Simulation summary

With HSEsol, we obtain for indium(I) selenide (space group P-3m1, no. 164) (-0.5% biaxial strain parallel to (11-20)) a near-Fermi-level density of states (DOS, window half-width ≈ 0.2 eV) of 0.272 states/eV per atom and a mean Fermi velocity ⟨vF⟩ of 9.340 10⁵ m/s.

Calculations on Zr2CuZn6 (space group P6/mmm, no. 191) (using the Zr2AgZn6 cell parameters) with SG4 yield a near-Fermi-level density of states (DOS, window half-width ≈ 0.2 eV) of 0.483 states/eV per atom.

With r²SCAN, we obtain for Rb2PdO2 (space group Immm) a formation energy of -1.15 eV/atom.

Calculations on In2Al5Sb7 (space group R3m, no. 160) with GGA-PBEsol (remark: without LO-TO splitting) yield a highest optical phonon frequency at Γ of 322 cm-1.

With optB86b-vdW, we obtain for CaAgPtGe2 (space group I-4m2, no. 119) a volume of 19.6 Å³/atom.

Calculations on Ba2Sr2SbBr5 (space group Immm, no. 71) with LDA (remark: doubtful: it includes the strain energy of another functional's geometry) yield a formation energy of -2.14 eV/atom.

Calculations on MgHgBe2Te4 (space group P3m1, no. 156) with LDA (remark: doubtful: it includes the strain energy of another functional's geometry) yield a formation energy of -0.33 eV/atom.

Calculations on CaZn5S4Te2 (space group P3m1, no. 156) with r²SCAN yield an average electron effective mass of 0.20 m_e.

Calculations on Na4Ag2Br3Cl3 (space group Amm2, no. 38) with PET-OMat-S+D3(BJ) (machine-learned potential) yield a polycrystalline shear modulus in the Voigt-Reuss-Hill approximation of 13.65 GPa, an E_Hill of 35.77 GPa, a highest zone-center phonon frequency of the computed cell of 198.8 cm-1, a mixing enthalpy with respect to I4/mmm Na2AgCl3 and I4/mmm Na2AgBr3 of 6.491 meV/atom, a ν (Hill average) of 0.310 and an isotropic aggregate VP of 3.561 km/s.

Calculations on LiYSSe (space group R3m) with r²SCAN yield a hole eff. mass (directional harmonic avg.) of 0.864 m_e.

Calculations on Sn3Ge4C (space group P3m1, no. 156) (uniaxial strain ∥ [0001]: +2%, transverse dimensions constant) with PBEsol+D3(BJ) yield a computed energy gap of 0.00 eV.

With GGA-PBEsol, we obtain for BaSrMgB2S6 (space group Cm, no. 8) a computed energy gap of 1.50 eV.

Calculations on chlorine azide (space group Cmc2_1, no. 36) with r2SCAN+D3(BJ) (remark: doubtful) yield a volume of 17.0 Å³/atom.

Calculations on MgCdMn4Te6 (space group P3m1) with GGA-PBEsol (remark: not the ground state) yield a volume of 31.5 Å³/atom.

Calculations on Ca3Ag2Al (space group P4/mmm, no. 123) with r²SCAN yield a computed energy gap of 0.00 eV.

Calculations on Sc2Br4ICl (space group Cm) with LDA (remark: doubtful: it includes the strain energy of another functional's geometry) yield a mixing enthalpy with respect to C2/m ScBr2I and C2/m ScBr2Cl of 2.165 meV/atom.

With GGA-PBEsol, we obtain for TiW2NbSi4 (space group Pmm2, no. 25) (remark: without LO-TO splitting) a highest optical phonon frequency at Γ of 427 cm-1.

Calculations on tetradymite-type Sb2SeTe2 (sheared by +2.25% between the [1-100] and [0001] axes) with r2SCAN+D3(BJ) yield a mean nearest-neighbour distance of 2.980 Å, a shortest Sb nearest-neighbour distance of 2.974 Å and a longest Sb–X distance (X = first-shell neighbor) of 3.011 Å.

With HSE, we obtain for BAl3AsSb3 (space group R3m, no. 160) a computed smallest direct gap of 0.415 eV.

Calculations on TlYS2 (space group R3m, no. 160) with HSE yield a computed energy gap of 2.07 eV.

With GGA-PBEsol, we obtain for BeCdGe2P4 (space group I-4, no. 82) a hole eff. mass (directional harmonic avg.) of 0.224 m_e, a polycrystalline shear modulus in the Voigt-Reuss-Hill approximation of 48.02 GPa, an E_Hill of 120.2 GPa, a highest zone-center phonon frequency of the computed cell of 534.8 cm-1, a mixing enthalpy with respect to I-42d CdGeP2 and I-42d BeGeP2 of 37.58 meV/atom and a ν (Hill average) of 0.251.

With r²SCAN, we obtain for Sc2N (space group P6_3mc, no. 186) (+3.6% biaxial strain parallel to (11-20)) a computed energy gap of 0.00 eV.

With GGA-PBEsol, we obtain for BaRu2SiP (space group I4mm, no. 107) a bulk modulus B0 of 82 GPa.

With r²SCAN, we obtain for Sn2Ge3SiN8 (space group R3m) (+0.75% uniaxial strain along [0001]) a computed smallest direct gap of 1.915 eV.

Calculations on Nb2Mn3Si (space group R-3m, no. 166) with WC yield a volume of 13.1 Å³/atom.

Calculations on Pb5SnTe6 (space group C2/m, no. 12) with HSE yield a formation energy of -0.44 eV/atom.

With PET-OMat-S (machine-learned potential), we obtain for MgZn4S4Se (space group R3m) (+1% biaxial strain in the (0001) plane) a volume of 21.7 Å³/atom.

With rVV10, we obtain for tetrafluoroethene (space group P2_1/c, no. 14) (at p = 4 GPa) a volume of 10.3 Å³/atom.

Calculations on Ti3Si4C7 (space group R3m, no. 160) (-1% biaxial strain parallel to (10-10)) with DD-r2SCANH yield a computed energy gap of 1.47 eV.

Calculations on Y2TeSeF2 (space group C2/m, no. 12) (+0.5% biaxial strain parallel to (010)) with HSE yield a computed energy gap of 1.57 eV.

With DD-RSH-CAM, we obtain for rubidium iodate (space group R3m, no. 160) a computed smallest direct gap of 5.709 eV. Experiment gives RbIO3 (R3m) a band gap of 4.0 eV (powder).

Calculations on monoclinic scandium(III) oxide ([001] axis strained uniaxially by +0.75%) with rigid-ion Morse (force field) yield a volume of 11.6 Å³/atom. When unstrained Sc2O3 (Ia-3) is measured, the volume is 11.80 Å³/atom (diffraction).